Relaxed structures from a DFT study of Mg on La's site in La2O3 (Ia-3)

They can include metastable forms and reference structures, such as a clean host or a free molecule. Learned potentials proposed many of the starting structures, and made any amorphous part.

A periodic cell (La31MgO48, charge -1), relaxed in r2SCAN:
80
Lattice="0 0 -11.3787 0 11.3787 0 11.3787 0 0" pbc="T T T"
La 5.691 0.001 -11.376
La 8.61 2.449 -11.35
La 2.815 3.15 -11.361
La 0 5.688 -11.375
La 5.673 5.689 -11.376
O 4.119 1.47 -10.217
O 7.285 4.218 -10.222
O 1.571 7.194 -10.247
O 9.689 9.836 -10.159
O 10.243 1.603 -9.891
O 1.171 4.137 -9.906
O 6.84 7.269 -9.919
O 4.5 9.801 -9.927
O 1.436 10.299 -9.851
O 7.156 1.148 -9.797
O 4.22 4.53 -9.781
O 9.923 6.829 -9.812
La 5.701 2.847 -8.871
La 11.367 8.624 -8.936
La 3.131 0.007 -8.567
La 8.924 11.374 -8.591
La 2.502 5.729 -8.541
La 8.214 5.688 -8.547
La 0.009 2.824 -8.225
La 5.688 8.553 -8.214
O 9.923 4.529 -7.274
O 4.227 6.867 -7.272
O 7.153 10.229 -7.273
O 1.477 1.171 -7.245
O 6.857 4.107 -7.152
O 1.156 7.303 -7.158
O 4.534 1.596 -7.149
O 10.25 9.814 -7.142
O 7.271 7.158 -6.858
O 4.092 9.928 -6.857
O 9.824 1.472 -6.827
O 1.61 4.254 -6.844
La 0.009 0.012 -5.685
La 5.698 0.004 -5.688
La 2.855 2.524 -5.683
La 8.552 3.172 -5.69
La -0.001 5.707 -5.694
La 5.689 5.694 -5.69
La 2.832 8.22 -5.686
La 8.537 8.873 -5.704
O 7.301 1.455 -4.507
O 4.115 4.231 -4.516
O 9.785 7.159 -4.523
O 1.594 9.928 -4.489
O 1.171 1.603 -4.196
O 10.223 4.1 -4.215
O 4.518 7.275 -4.229
O 6.857 9.789 -4.22
O 4.232 1.17 -4.087
O 7.154 4.524 -4.107
O 1.452 6.87 -4.085
O 9.914 10.22 -4.122
La 5.707 2.836 -3.16
La 11.362 8.576 -3.135
La 2.477 0.032 -2.801
La 3.162 5.689 -2.833
La 8.865 5.682 -2.844
La 8.244 11.358 -2.8
La 11.359 2.799 -2.461
La 5.666 8.531 -2.507
O 1.459 4.497 -1.586
O 7.126 6.833 -1.603
O 4.196 10.235 -1.589
O 10.007 1.033 -1.5
O 6.886 1.566 -1.462
O 4.514 4.087 -1.454
O 10.223 7.252 -1.469
O 1.023 9.929 -1.429
O 9.793 4.201 -1.159
O 4.069 7.163 -1.163
O 7.239 9.905 -1.165
O 1.524 1.433 -1.065
Mg 0.144 0.102 -0.276
La 8.542 8.219 0
La 2.756 8.957 -0.018

A periodic cell (La31MgO48, charge -1), relaxed in r2SCAN:
80
Lattice="0 0 -11.3787 0 11.3787 0 11.3787 0 0" pbc="T T T"
La 8.63 2.423 -11.358
La 2.818 3.152 -11.361
La 5.7 11.371 -11.375
O 4.133 1.468 -10.221
O 7.295 4.208 -10.223
O 1.574 7.203 -10.239
O 9.683 9.815 -10.154
O 10.354 1.498 -9.96
O 1.167 4.14 -9.908
O 6.832 7.262 -9.923
O 4.488 9.803 -9.924
O 1.388 10.374 -9.904
O 7.181 1.148 -9.797
O 4.227 4.529 -9.782
O 9.927 6.828 -9.805
La 5.709 2.842 -8.875
La 11.369 8.622 -8.946
La 3.136 0.017 -8.575
La 8.212 5.684 -8.551
La 8.924 11.353 -8.591
La 2.503 5.724 -8.538
La 0.017 2.808 -8.238
La 5.684 8.55 -8.215
O 9.923 4.513 -7.29
O 4.225 6.863 -7.274
O 7.151 10.223 -7.277
O 1.475 1.165 -7.245
O 4.529 1.592 -7.154
O 6.856 4.102 -7.155
O 1.152 7.296 -7.163
O 10.251 9.804 -7.146
O 9.818 1.468 -6.859
O 1.602 4.239 -6.854
O 7.269 7.153 -6.862
O 4.08 9.925 -6.866
La 0.003 0.007 -5.683
La 2.853 2.517 -5.68
La 8.551 3.166 -5.697
La 5.69 5.691 -5.692
La 11.374 5.692 -5.698
La 2.826 8.213 -5.688
La 8.533 8.867 -5.704
La 5.686 11.375 -5.688
O 7.295 1.449 -4.519
O 4.115 4.226 -4.522
O 9.778 7.147 -4.531
O 1.586 9.927 -4.505
O 1.163 1.595 -4.196
O 10.219 4.091 -4.22
O 4.516 7.272 -4.231
O 6.85 9.781 -4.227
O 4.226 1.166 -4.089
O 7.154 4.518 -4.114
O 1.449 6.86 -4.093
O 9.91 10.216 -4.128
La 5.707 2.83 -3.164
La 11.365 8.573 -3.139
La 2.451 0.024 -2.782
La 3.162 5.685 -2.837
La 8.865 5.672 -2.847
La 8.244 11.36 -2.807
La 11.358 2.786 -2.454
La 5.663 8.531 -2.511
O 1.461 4.501 -1.58
O 7.124 6.83 -1.612
O 4.203 10.242 -1.586
O 9.976 1.066 -1.527
O 6.887 1.566 -1.456
O 4.514 4.08 -1.459
O 10.218 7.249 -1.474
O 1.062 9.89 -1.452
O 4.07 7.16 -1.165
O 7.245 9.899 -1.167
O 9.796 4.198 -1.148
O 1.522 1.434 -1.038
Mg 0.176 0.15 -0.054
La 5.681 5.676 -0.007
La 11.377 5.694 -0.002
La 8.536 8.207 -0.002
La 2.752 8.958 -0.032

A periodic cell (La31MgO48, charge +2, atomic moments summing to 0.9 μB), relaxed in r2SCAN with forces of up to 0.49 eV/Å left:
80
Lattice="0 0 -11.3787 0 11.3787 0 11.3787 0 0" pbc="T T T"
La 8.544 2.492 -11.375
La 2.817 3.147 -11.36
La 3.039 8.718 -11.376
O 1.142 10.415 -10.642
O 9.862 9.958 -10.282
O 4.123 1.449 -10.205
O 7.299 4.211 -10.21
O 1.597 7.229 -10.213
O 10.3 1.562 -9.988
O 1.172 4.149 -9.91
O 6.844 7.28 -9.932
O 4.446 9.759 -9.891
O 7.16 1.143 -9.813
O 4.241 4.53 -9.801
O 9.928 6.891 -9.762
La 5.718 2.857 -8.874
La 11.321 8.49 -8.912
La 8.915 -0.001 -8.587
La 3.266 0.068 -8.48
La 2.535 5.698 -8.522
La 8.208 5.678 -8.529
La 0.015 2.817 -8.245
La 5.704 8.511 -8.186
O 1.475 1.077 -7.311
O 9.927 4.503 -7.301
O 7.167 10.219 -7.292
O 4.518 1.547 -7.175
O 6.852 4.089 -7.152
O 4.229 6.861 -7.249
O 1.149 7.293 -7.161
O 10.267 9.789 -7.195
O 9.835 1.439 -6.859
O 1.608 4.205 -6.863
O 7.284 7.138 -6.849
O 4.097 9.934 -6.829
La 2.854 2.531 -5.683
La 8.548 3.153 -5.701
La 0.007 5.648 -5.718
La 5.695 5.67 -5.686
La 2.843 8.21 -5.656
La 8.534 8.866 -5.734
La 0.013 11.37 -5.674
La 5.733 11.365 -5.672
O 7.297 1.444 -4.513
O 4.107 4.2 -4.532
O 9.83 7.168 -4.515
O 1.6 9.911 -4.294
O 1.188 1.593 -4.226
O 10.211 4.099 -4.233
O 4.511 7.247 -4.227
O 6.869 9.773 -4.243
O 4.214 1.147 -4.071
O 7.16 4.522 -4.094
O 1.437 6.838 -4.106
O 9.921 10.188 -4.137
La 5.715 2.835 -3.168
La 11.299 8.466 -3.235
La 3.165 5.638 -2.856
La 2.54 0.115 -2.807
La 8.853 5.657 -2.85
La 8.238 11.36 -2.82
La 5.713 8.508 -2.564
La 11.352 2.818 -2.487
O 1.448 4.508 -1.572
O 7.181 6.862 -1.598
O 4.15 10.156 -1.578
O 9.924 1.104 -1.528
O 6.851 1.556 -1.455
O 4.513 4.061 -1.466
O 10.264 7.299 -1.45
O 9.786 4.228 -1.157
O 4.146 7.103 -1.171
O 7.227 9.911 -1.167
O 1.462 1.442 -1.09
O 1 10.129 -0.643
Mg 11.108 0.415 -0.056
La 5.697 0.009 -0.009
La 5.74 5.634 -0.018
La 0.002 5.667 -0.006
La 8.54 8.248 -0.022

A periodic cell (La63MgO96, charge -1), relaxed in r2SCAN:
160
Lattice="-11.3787 -11.3787 0 -11.3787 0 -11.3787 0 -11.3787 -11.3787" pbc="T T T"
Mg -22.577 -22.57 -22.575
O -13.001 -12.888 -21.582
O -15.911 -15.485 -21.296
O -18.53 -18.23 -21.163
La -13.829 -11.406 -19.973
La -14.543 -17.057 -19.918
La -17.055 -14.218 -19.581
La -11.361 -8.565 -19.615
O -15.59 -12.539 -18.652
O -18.523 -15.903 -18.643
O -9.906 -10.212 -18.626
O -18.229 -21.163 -18.531
O -15.902 -18.643 -18.524
O -12.508 -12.957 -18.53
O -12.942 -9.909 -18.251
O -21.161 -18.531 -18.231
O -15.472 -15.6 -18.227
La -14.217 -19.581 -17.056
La -17.06 -17.061 -17.061
La -11.378 -17.061 -17.067
La -19.916 -14.544 -17.059
La -14.212 -13.881 -17.078
La -17.068 -11.379 -17.06
La -11.376 -11.37 -17.065
La -8.527 -8.857 -17.063
O -15.484 -21.296 -15.911
O -18.641 -18.525 -15.903
O -12.963 -15.601 -15.902
O -9.793 -12.839 -15.899
O -15.475 -9.92 -15.908
O -12.538 -18.654 -15.59
O -18.225 -15.474 -15.601
O -15.903 -12.964 -15.601
O -10.214 -9.791 -15.593
O -12.534 -7.285 -15.611
O -15.599 -18.227 -15.473
O -21.294 -15.912 -15.486
O -9.92 -15.909 -15.475
O -12.84 -12.53 -15.48
O -7.149 -10.221 -15.479
La -11.379 -14.219 -14.552
La -17.056 -19.919 -14.545
La -19.581 -17.057 -14.219
La -13.88 -17.079 -14.212
La -14.553 -11.38 -14.219
La -8.862 -11.376 -14.219
La -3.149 -11.384 -14.205
La -13.899 -5.695 -14.231
La -17.078 -14.214 -13.88
La -5.694 -14.231 -13.9
La -11.375 -8.531 -13.889
La -11.406 -19.975 -13.829
O -12.884 -21.589 -12.993
O -15.6 -15.904 -12.963
O -18.53 -12.508 -12.958
O -7.158 -12.538 -12.959
O -12.836 -10.221 -12.96
O -9.91 -6.849 -12.959
O -9.909 -18.254 -12.943
O -21.58 -13.002 -12.891
O -12.546 -4.13 -12.853
O -12.529 -15.482 -12.839
O -10.22 -12.961 -12.836
O -15.899 -9.793 -12.839
O -4.528 -9.801 -12.832
O -6.848 -7.272 -12.838
O -12.957 -18.533 -12.509
O -18.652 -15.592 -12.539
O -7.284 -15.612 -12.535
O -4.13 -12.853 -12.547
O -15.481 -12.841 -12.529
O -9.789 -9.913 -12.529
O -12.959 -7.159 -12.538
La -8.565 -19.617 -11.362
La -17.059 -17.071 -11.38
La -11.369 -17.067 -11.376
La -14.219 -14.553 -11.379
La -8.529 -13.89 -11.374
La -19.973 -13.829 -11.407
La -17.066 -11.375 -11.369
La -11.374 -11.375 -11.373
La -5.679 -11.379 -11.383
La -14.219 -8.863 -11.375
La -2.762 -8.945 -11.375
La -8.528 -8.196 -11.372
La -11.382 -5.679 -11.38
La -14.205 -3.151 -11.384
O -9.79 -15.594 -10.215
O -12.96 -12.837 -10.22
O -18.627 -9.906 -10.211
O -7.263 -9.911 -10.218
O -15.478 -7.151 -10.22
O -4.087 -7.165 -10.218
O -9.799 -4.191 -10.228
O -0.982 -9.905 -9.986
O -10.211 -18.628 -9.906
O -15.908 -15.477 -9.92
O -6.847 -12.959 -9.911
O -18.253 -12.942 -9.909
O -12.528 -9.789 -9.912
O -10.217 -7.263 -9.912
O -9.99 -0.981 -9.907
O -12.838 -15.9 -9.793
O -9.911 -12.53 -9.789
O -15.594 -10.215 -9.789
O -4.192 -10.229 -9.799
O -7.147 -6.843 -9.791
O -12.832 -4.53 -9.802
La -11.375 -14.219 -8.862
La -17.064 -8.528 -8.856
La -5.666 -8.536 -8.876
La -11.377 -2.762 -8.945
La -19.617 -11.362 -8.565
La -8.856 -17.064 -8.53
La -13.889 -11.375 -8.53
La -8.195 -11.372 -8.529
La -8.877 -5.665 -8.536
La -3.173 -5.694 -8.541
La -11.371 -8.528 -8.196
La -5.706 -2.837 -8.213
O -15.61 -12.536 -7.285
O -9.911 -10.218 -7.265
O -1.457 -6.858 -7.293
O -12.837 -6.848 -7.271
O -7.158 -4.525 -7.276
O -10.219 -15.479 -7.151
O -12.537 -12.959 -7.158
O -4.525 -7.276 -7.157
O -10.219 -4.087 -7.163
O -6.842 -9.791 -7.147
O -4.118 -4.228 -6.859
O -7.294 -1.459 -6.86
O -7.269 -12.837 -6.849
O -12.958 -9.91 -6.849
O -9.79 -7.147 -6.842
La -11.377 -17.072 -5.695
La -14.229 -13.901 -5.694
La -11.379 -11.382 -5.68
La -8.536 -8.878 -5.666
La -2.835 -8.212 -5.706
La -5.693 -5.693 -5.694
La -8.542 -3.174 -5.693
La -5.694 -0.002 -5.694
O -9.799 -12.833 -4.532
O -7.276 -7.158 -4.526
O -1.603 -4.244 -4.547
O -10.228 -9.8 -4.191
O -6.858 -4.119 -4.228
O -4.545 -1.604 -4.243
O -12.851 -12.546 -4.13
O -7.163 -10.219 -4.088
O -4.228 -6.859 -4.119
La -11.382 -14.206 -3.152
La -5.692 -8.542 -3.175
La -8.943 -11.377 -2.763
La -8.212 -5.706 -2.836
O -4.243 -4.547 -1.605
O -6.859 -7.294 -1.459
O -9.905 -9.989 -0.983
La -5.692 -5.695 -0.001

A periodic cell (La63MgO96, charge +1), relaxed in r2SCAN with forces of up to 0.10 eV/Å left:
160
Lattice="-11.3787 -11.3787 0 -11.3787 0 -11.3787 0 -11.3787 -11.3787" pbc="T T T"
O -13.186 -12.993 -21.439
O -15.937 -15.505 -21.285
O -18.536 -18.22 -21.154
La -14.562 -17.075 -19.91
La -13.87 -11.391 -19.949
La -17.066 -14.214 -19.567
La -11.371 -8.56 -19.627
O -9.904 -10.281 -18.718
O -18.247 -21.217 -18.581
O -18.541 -15.885 -18.614
O -15.612 -12.52 -18.63
O -15.918 -18.661 -18.528
O -12.483 -12.965 -18.545
O -21.17 -18.548 -18.224
O -15.48 -15.605 -18.224
O -12.933 -9.898 -18.243
La -14.215 -19.585 -17.059
La -17.069 -17.069 -17.064
La -11.395 -17.032 -17.098
La -14.209 -13.877 -17.085
La -17.075 -11.377 -17.054
La -11.38 -11.381 -17.075
La -8.532 -8.87 -17.068
La -11.368 -5.71 -17.071
La -19.916 -14.535 -17.016
O -15.464 -21.308 -15.895
O -18.656 -18.552 -15.917
O -12.967 -15.585 -15.912
O -9.791 -12.833 -15.904
O -15.492 -9.912 -15.899
O -12.543 -18.627 -15.618
O -18.239 -15.497 -15.595
O -15.903 -12.966 -15.602
O -10.206 -9.778 -15.621
O -12.544 -7.269 -15.604
O -15.607 -18.232 -15.479
O -9.925 -15.898 -15.509
O -12.842 -12.522 -15.491
O -7.143 -10.222 -15.502
O -21.318 -15.9 -15.441
La -11.377 -14.212 -14.555
La -17.048 -19.93 -14.548
La -19.578 -17.102 -14.23
La -13.891 -17.054 -14.23
La -14.55 -11.374 -14.226
La -8.859 -11.379 -14.22
La -3.132 -11.384 -14.181
La -13.907 -5.709 -14.212
La -11.4 -19.879 -13.882
La -17.051 -14.232 -13.915
La -5.705 -14.217 -13.903
La -11.374 -8.54 -13.898
O -9.924 -18.198 -12.955
O -15.599 -15.896 -12.969
O -18.584 -12.573 -12.953
O -7.152 -12.521 -12.953
O -12.843 -10.216 -12.96
O -9.912 -6.855 -12.959
O -12.779 -21.628 -12.921
O -12.544 -15.462 -12.838
O -10.217 -12.956 -12.836
O -15.921 -9.801 -12.831
O -4.491 -9.799 -12.837
O -6.844 -7.292 -12.845
O -12.526 -4.119 -12.829
O -4.124 -12.849 -12.552
O -12.969 -18.519 -12.536
O -18.631 -15.631 -12.548
O -7.288 -15.596 -12.542
O -15.506 -12.835 -12.536
O -9.795 -9.912 -12.539
O -12.962 -7.157 -12.534
O -21.807 -12.714 -12.092
Mg -11.418 -22.249 -11.511
La -8.57 -19.566 -11.365
La -17.029 -17.106 -11.386
La -5.71 -17.064 -11.384
La -11.382 -17.04 -11.372
La -14.223 -14.539 -11.368
La -19.797 -13.975 -11.387
La -8.53 -13.881 -11.369
La -17.055 -11.367 -11.386
La -11.373 -11.377 -11.372
La -5.676 -11.376 -11.368
La -14.218 -8.871 -11.372
La -2.797 -8.895 -11.368
La -8.527 -8.208 -11.367
La -11.374 -5.714 -11.38
La -14.261 -3.171 -11.376
O -10.22 -0.992 -10.61
O -9.794 -15.584 -10.195
O -12.964 -12.83 -10.202
O -18.636 -9.911 -10.223
O -7.264 -9.91 -10.207
O -15.489 -7.16 -10.223
O -4.078 -7.157 -10.209
O -9.788 -4.172 -10.233
O -1.027 -9.863 -10.01
O -10.222 -18.611 -9.905
O -15.926 -15.477 -9.919
O -18.308 -12.975 -9.898
O -6.842 -12.952 -9.898
O -12.538 -9.786 -9.901
O -10.212 -7.263 -9.909
O -12.846 -15.885 -9.787
O -9.914 -12.522 -9.784
O -15.607 -10.238 -9.798
O -4.206 -10.197 -9.795
O -7.143 -6.834 -9.798
O -12.82 -4.558 -9.775
La -11.472 -2.824 -8.985
La -17.053 -8.517 -8.88
La -5.68 -8.528 -8.856
La -11.372 -14.209 -8.847
La -8.863 -17.047 -8.514
La -13.876 -11.371 -8.517
La -8.2 -11.371 -8.522
La -19.527 -11.304 -8.53
La -8.873 -5.67 -8.533
La -3.165 -5.684 -8.53
La -11.368 -8.534 -8.193
La -5.683 -2.85 -8.191
O -15.594 -12.54 -7.267
O -12.849 -6.863 -7.282
O -1.451 -6.85 -7.285
O -7.155 -4.513 -7.281
O -9.909 -10.226 -7.234
O -10.242 -4.069 -7.205
O -10.216 -15.465 -7.111
O -12.515 -12.945 -7.123
O -6.844 -9.783 -7.127
O -4.521 -7.264 -7.15
O -7.283 -1.435 -6.879
O -7.302 -12.83 -6.812
O -12.928 -9.925 -6.809
O -9.792 -7.137 -6.847
O -4.101 -4.218 -6.839
La -14.22 -13.886 -5.69
La -8.531 -8.844 -5.679
La -2.838 -8.213 -5.701
La -5.697 -5.685 -5.69
La -8.557 -3.162 -5.708
La -5.67 -0.014 -5.669
La -11.36 -11.375 -5.648
O -7.267 -7.145 -4.524
O -1.542 -4.195 -4.486
O -9.793 -12.841 -4.278
O -10.203 -9.783 -4.194
O -6.865 -4.09 -4.243
O -4.516 -1.585 -4.228
O -12.827 -12.572 -4.086
O -4.222 -6.844 -4.111
O -7.188 -10.211 -4.034
La -11.453 -14.274 -3.154
La -5.688 -8.512 -3.163
La -8.218 -5.674 -2.852
La -8.868 -11.259 -2.753
O -4.253 -4.549 -1.609
O -6.873 -7.278 -1.46
O -9.887 -9.856 -1.097

A periodic cell (La63MgO96, atomic moments summing to 0.9 μB), relaxed in r2SCAN:
160
Lattice="-11.3787 -11.3787 0 -11.3787 0 -11.3787 0 -11.3787 -11.3787" pbc="T T T"
O -13.142 -12.972 -21.476
O -15.932 -15.504 -21.286
O -18.532 -18.225 -21.153
La -13.851 -11.396 -19.957
La -14.557 -17.072 -19.916
La -17.059 -14.217 -19.572
La -11.373 -8.565 -19.628
O -9.911 -10.247 -18.67
O -18.256 -21.209 -18.574
O -18.533 -15.893 -18.626
O -15.603 -12.532 -18.634
O -15.915 -18.661 -18.526
O -12.491 -12.96 -18.532
O -21.165 -18.537 -18.222
O -15.474 -15.606 -18.225
O -12.936 -9.896 -18.238
La -14.215 -19.587 -17.058
La -17.064 -17.066 -17.064
La -11.389 -17.049 -17.084
La -14.213 -13.88 -17.08
La -17.068 -11.374 -17.06
La -11.384 -11.373 -17.065
La -8.528 -8.865 -17.069
La -11.37 -5.693 -17.063
La -19.915 -14.539 -17.031
O -15.469 -21.307 -15.9
O -18.645 -18.542 -15.913
O -12.967 -15.597 -15.907
O -9.793 -12.835 -15.899
O -15.484 -9.912 -15.904
O -12.542 -18.646 -15.603
O -18.231 -15.49 -15.597
O -15.908 -12.965 -15.6
O -10.207 -9.783 -15.606
O -12.536 -7.267 -15.604
O -15.602 -18.232 -15.477
O -9.922 -15.904 -15.498
O -12.842 -12.531 -15.481
O -7.142 -10.223 -15.493
O -21.306 -15.887 -15.442
La -11.378 -14.221 -14.555
La -17.045 -19.927 -14.546
La -19.579 -17.086 -14.224
La -13.883 -17.073 -14.22
La -14.554 -11.376 -14.228
La -8.859 -11.377 -14.217
La -3.126 -11.388 -14.181
La -13.902 -5.693 -14.22
La -11.395 -19.926 -13.852
La -17.064 -14.228 -13.899
La -5.696 -14.22 -13.901
La -11.377 -8.537 -13.891
O -9.916 -18.219 -12.953
O -15.602 -15.904 -12.968
O -18.561 -12.543 -12.966
O -7.152 -12.526 -12.954
O -12.843 -10.221 -12.961
O -9.912 -6.856 -12.959
O -12.765 -21.668 -12.901
O -12.536 -15.477 -12.84
O -10.219 -12.961 -12.837
O -15.913 -9.799 -12.834
O -4.484 -9.805 -12.841
O -6.84 -7.284 -12.842
O -12.537 -4.123 -12.836
O -4.122 -12.851 -12.551
O -21.76 -12.813 -12.62
O -12.958 -18.539 -12.527
O -18.657 -15.604 -12.545
O -7.29 -15.6 -12.541
O -15.495 -12.838 -12.533
O -9.792 -9.913 -12.533
O -12.962 -7.156 -12.537
Mg -11.301 -22.446 -11.479
La -8.565 -19.581 -11.365
La -17.046 -17.087 -11.384
La -11.372 -17.054 -11.375
La -5.706 -17.068 -11.381
La -14.222 -14.551 -11.377
La -19.898 -13.887 -11.407
La -8.528 -13.883 -11.37
La -17.06 -11.373 -11.384
La -11.373 -11.375 -11.376
La -5.668 -11.378 -11.374
La -14.217 -8.865 -11.374
La -2.762 -8.931 -11.36
La -8.524 -8.202 -11.374
La -11.383 -5.7 -11.378
La -14.245 -3.171 -11.373
O -9.791 -15.588 -10.204
O -12.963 -12.835 -10.213
O -18.634 -9.912 -10.221
O -7.259 -9.909 -10.218
O -15.488 -7.16 -10.224
O -4.078 -7.157 -10.215
O -9.798 -4.173 -10.236
O -10.079 -0.931 -10.176
O -1.018 -9.885 -9.993
O -10.219 -18.617 -9.905
O -15.919 -15.475 -9.92
O -18.299 -12.965 -9.915
O -6.839 -12.954 -9.905
O -12.532 -9.788 -9.906
O -10.212 -7.266 -9.912
O -12.841 -15.892 -9.794
O -9.911 -12.523 -9.785
O -15.602 -10.233 -9.798
O -4.199 -10.213 -9.796
O -7.144 -6.836 -9.795
O -12.826 -4.553 -9.786
La -11.441 -2.792 -8.968
La -11.371 -14.215 -8.857
La -17.062 -8.529 -8.87
La -5.666 -8.531 -8.872
La -19.598 -11.333 -8.57
La -8.86 -17.056 -8.519
La -13.881 -11.374 -8.523
La -8.189 -11.37 -8.528
La -8.879 -5.664 -8.54
La -3.167 -5.687 -8.535
La -11.372 -8.529 -8.192
La -5.697 -2.842 -8.202
O -15.605 -12.536 -7.277
O -9.906 -10.221 -7.257
O -12.847 -6.857 -7.274
O -1.453 -6.845 -7.284
O -7.158 -4.518 -7.282
O -4.524 -7.266 -7.155
O -10.233 -4.078 -7.188
O -10.217 -15.469 -7.125
O -12.524 -12.953 -7.143
O -6.841 -9.782 -7.14
O -7.298 -1.445 -6.886
O -7.288 -12.833 -6.828
O -12.941 -9.921 -6.828
O -9.79 -7.139 -6.848
O -4.106 -4.218 -6.846
La -14.222 -13.888 -5.688
La -11.363 -11.378 -5.671
La -8.534 -8.857 -5.678
La -2.835 -8.205 -5.703
La -5.692 -5.683 -5.691
La -8.553 -3.165 -5.704
La -5.684 -0.012 -5.683
O -7.27 -7.148 -4.529
O -1.559 -4.198 -4.497
O -9.794 -12.837 -4.4
O -10.219 -9.787 -4.202
O -6.862 -4.097 -4.239
O -4.524 -1.589 -4.231
O -12.833 -12.549 -4.111
O -7.174 -10.209 -4.065
O -4.223 -6.845 -4.116
La -5.687 -8.522 -3.17
La -11.421 -14.208 -3.124
La -8.905 -11.303 -2.768
La -8.214 -5.687 -2.849
O -4.254 -4.551 -1.608
O -6.865 -7.282 -1.462
O -9.862 -9.892 -1.078

A periodic cell (La63MgO96, charge +2, atomic moments summing to 0.9 μB), relaxed in r2SCAN with forces of up to 0.12 eV/Å left:
160
Lattice="-11.3787 -11.3787 0 -11.3787 0 -11.3787 0 -11.3787 -11.3787" pbc="T T T"
O -12.95 -12.893 -21.552
O -15.904 -15.475 -21.29
O -18.54 -18.221 -21.16
La -13.852 -11.373 -19.955
La -14.575 -17.074 -19.893
La -17.074 -14.211 -19.571
La -11.372 -8.535 -19.615
O -15.596 -12.517 -18.658
O -9.914 -10.29 -18.721
O -18.545 -15.884 -18.621
O -12.504 -12.974 -18.566
O -18.233 -21.198 -18.547
O -15.922 -18.656 -18.524
O -12.96 -9.916 -18.271
O -21.175 -18.55 -18.223
O -15.489 -15.6 -18.22
La -14.226 -19.579 -17.052
La -17.075 -17.062 -17.065
La -11.392 -17.053 -17.068
La -14.221 -13.877 -17.081
La -11.385 -11.381 -17.063
La -11.376 -5.712 -17.076
La -19.919 -14.534 -17.03
La -5.658 -11.386 -17.014
La -8.541 -8.854 -17.042
O -15.466 -21.3 -15.876
O -18.67 -18.543 -15.91
O -12.967 -15.583 -15.912
O -9.803 -12.83 -15.906
O -15.492 -9.909 -15.892
O -12.552 -18.626 -15.607
O -18.245 -15.495 -15.59
O -15.909 -12.963 -15.604
O -10.223 -9.779 -15.623
O -12.552 -7.272 -15.6
O -15.619 -18.223 -15.476
O -21.318 -15.911 -15.46
O -9.924 -15.898 -15.487
O -12.848 -12.519 -15.496
O -7.152 -10.209 -15.487
La -17.058 -19.918 -14.538
La -11.386 -14.21 -14.544
La -19.589 -17.099 -14.236
La -13.907 -17.04 -14.227
La -14.557 -11.371 -14.219
La -8.864 -11.375 -14.211
La -3.143 -11.379 -14.176
La -13.909 -5.707 -14.215
La -11.41 -19.858 -13.898
La -17.053 -14.222 -13.922
La -5.7 -14.216 -13.883
La -11.384 -8.539 -13.89
O -15.616 -15.888 -12.969
O -7.153 -12.524 -12.953
O -12.854 -10.21 -12.956
O -12.834 -21.566 -12.941
O -9.927 -18.219 -12.949
O -18.615 -12.582 -12.934
O -9.922 -6.84 -12.948
O -12.553 -15.457 -12.833
O -10.22 -12.949 -12.834
O -15.937 -9.806 -12.821
O -4.52 -9.79 -12.825
O -6.854 -7.279 -12.839
O -12.526 -4.103 -12.822
O -12.982 -18.503 -12.539
O -18.638 -15.628 -12.531
O -7.278 -15.597 -12.528
O -21.782 -12.951 -12.516
O -15.527 -12.83 -12.532
O -4.108 -12.843 -12.515
O -9.801 -9.905 -12.538
O -12.961 -7.144 -12.522
Mg -11.55 -22.11 -11.535
La -8.574 -19.574 -11.358
La -17.028 -17.104 -11.379
La -5.708 -17.058 -11.373
La -11.393 -17.037 -11.366
La -14.233 -14.534 -11.366
La -19.763 -14.035 -11.388
La -8.541 -13.881 -11.364
La -17.07 -11.361 -11.383
La -11.38 -11.374 -11.367
La -5.694 -11.372 -11.361
La -14.223 -8.868 -11.366
La -2.852 -8.85 -11.373
La -8.528 -8.208 -11.365
La -11.377 -5.717 -11.382
La -14.242 -3.168 -11.395
O -10.617 -1.151 -11.194
O -9.802 -15.586 -10.197
O -12.975 -12.826 -10.201
O -18.648 -9.911 -10.199
O -7.27 -9.905 -10.197
O -15.492 -7.154 -10.213
O -4.096 -7.145 -10.2
O -9.791 -4.148 -10.195
O -1.058 -9.817 -10.003
O -10.225 -18.617 -9.905
O -15.943 -15.466 -9.914
O -18.374 -12.977 -9.876
O -6.855 -12.95 -9.896
O -12.548 -9.779 -9.898
O -10.214 -7.248 -9.906
O -12.857 -15.884 -9.782
O -9.923 -12.52 -9.781
O -15.622 -10.238 -9.8
O -4.201 -10.199 -9.787
O -7.145 -6.834 -9.788
O -12.831 -4.531 -9.749
La -17.05 -8.504 -8.879
La -11.461 -2.92 -8.894
La -11.379 -14.207 -8.847
La -5.686 -8.531 -8.842
La -8.865 -17.046 -8.518
La -13.889 -11.367 -8.515
La -8.213 -11.37 -8.519
La -8.857 -5.687 -8.513
La -3.172 -5.678 -8.52
La -19.472 -11.278 -8.444
La -11.38 -8.53 -8.188
La -5.689 -2.854 -8.174
O -15.606 -12.537 -7.259
O -1.46 -6.852 -7.281
O -12.851 -6.849 -7.271
O -7.159 -4.515 -7.257
O -9.92 -10.218 -7.236
O -10.242 -4.086 -7.172
O -10.223 -15.469 -7.117
O -12.528 -12.941 -7.124
O -6.851 -9.78 -7.125
O -4.527 -7.262 -7.138
O -7.292 -12.827 -6.815
O -12.945 -9.914 -6.813
O -9.789 -7.139 -6.842
O -4.111 -4.212 -6.838
O -7.267 -1.433 -6.832
La -14.229 -13.88 -5.685
La -11.38 -11.365 -5.657
La -5.688 -11.371 -5.687
La -8.536 -8.844 -5.678
La -2.847 -8.211 -5.696
La -5.691 -5.684 -5.671
La -8.546 -3.165 -5.673
O -7.271 -7.144 -4.514
O -1.563 -4.207 -4.5
O -9.797 -12.835 -4.327
O -10.209 -9.775 -4.189
O -6.86 -4.092 -4.216
O -4.52 -1.579 -4.206
O -12.842 -12.559 -4.091
O -4.224 -6.847 -4.094
O -7.188 -10.222 -4.041
La -11.453 -14.276 -3.199
La -5.694 -8.516 -3.157
La -8.882 -11.265 -2.79
La -8.217 -5.679 -2.832
O -4.226 -4.53 -1.578
O -6.87 -7.278 -1.447
O -9.928 -9.915 -1.058
